Computed values

[DFT-PBE] CaNb2CN2 (01-12) surface (space group #164): work function = 2.69 eV
[a hybrid's calculation of manganese's light (HSE06 ΔSCF on r2SCAN+U's structure, scaled to measurement)] SrCaZnF6 (space group #63): energy of Mn²⁺'s emission = 2.16 eV